DFT-LDA run on layered LiCoO2 (space group R-3m) finished: volume = 8 Å³ per atom [experimental value: volume 8.06 Å³/atom (diffraction)]
DFT-LDA run on MoSeTe, 2D sheet, biaxial in-plane strain ε = +2.4% finished: calculated VBM–CBM gap = 1.2 eV